## Ca₃PBr₃ (space group Pm-3m), uniaxial strain ∥ [001]: -0.5%
r²SCAN results
volume per atom: 28.7 Å3/atom

## Au3In (space group Pmmn), -2% uniaxial strain along [001]
PET-MAD-S 1.6 (machine-learned potential) results
volume per atom: 18.6 Å3/atom
experiment: unstrained Au3In (Pmmn): volume = 17.98 Å³/atom (diffraction)

## PdCs₂F₆ (space group P-3m1), at 5 GPa
GGA-PBEsol results
volume per atom: 15.9 Å3/atom
experiment: PdCs2F6 (Fm-3m) at ambient pressure: volume = 20.25 Å³/atom (diffraction)

## GaZnHf₄C₂ (space group P-6m2)
SevenNet-0 (machine-learned potential) results
volume per atom: 16.7 Å3/atom

## Ga₂ScLa (space group Fm-3m)
PET-OMAD-S (machine-learned potential) results
volume per atom: 21.9 Å3/atom

## GaNaRb₂I₄ (space group P2/m)
r²SCAN results
volume per atom: 42.4 Å3/atom

## Re2SSe3 (space group P-3m1)
r2SCAN+rVV10 results
volume per atom: 19.4 Å3/atom

## ordered Cs₀.₅Rb₀.₅LiSe (space group P4mm)
optB88-vdW results
volume per atom: 28.0 Å3/atom

## Mg2Zn3O5 (space group I-4m2), -2% biaxial strain in the (001) plane
GGA-PBEsol results
volume per atom: 11.7 Å3/atom

## NiPtRhW (space group I-4m2)
DFT-LDA results
volume per atom: 13.3 Å3/atom

## HfGeO₄ (hafnium germanate) (space group Cmmm)
r²SCAN results
volume per atom: 10.9 Å3/atom
experiment: HfGeO4 (I41/a): volume = 10.34 Å³/atom (diffraction)

## Al₂Ga₃N₂Sb₃ (space group R3m)
r²SCAN results
volume per atom: 21.5 Å3/atom

## Zn₂MgAs₂ (space group C2/m)
GGA-PBEsol results
volume per atom: 18.7 Å3/atom

## SrSe (strontium monoselenide) (space group P6₃/mmc)
r²SCAN results
volume per atom: 31.3 Å3/atom
experiment: SrSe (Fm-3m): volume = 30.23 Å³/atom (diffraction)

## ZnAuPdSc (space group F-43m)
HSE03+SOC results
volume per atom: 16.7 Å3/atom

## BaSrPb2Sb2O (space group Imm2)
GGA-PBEsol results
volume per atom: 29.6 Å3/atom

## Al₂AuZr (space group P4/mmm)
DFT-LDA results
volume per atom: 16.7 Å3/atom

## half-Heusler YPdSb (space group F-43m), -2.4% biaxial strain in the (001) plane
GGA-PBEsol results
volume per atom: 22.4 Å3/atom

## Mn3CoSn8 (space group P422)
BEEF-vdW results
remark: doubtful
volume per atom: 20.7 Å3/atom

## PbSnNb₁₀ (space group C2/m)
HSE results
volume per atom: 18.5 Å3/atom

## V2Te (space group I4/mmm)
MS2 results
volume per atom: 15.7 Å3/atom

## WRu3Al2 (space group P4/mmm), -2% biaxial strain in the (100) plane
PET-OMat-S (machine-learned potential) results
volume per atom: 13.8 Å3/atom

## MgHg3SeTe3 (space group R3m)
r²SCAN results
volume per atom: 33.3 Å3/atom

## MnTiBaAs₂O (space group Pmmm)
HISS results
remark: doubtful
volume per atom: 20.0 Å3/atom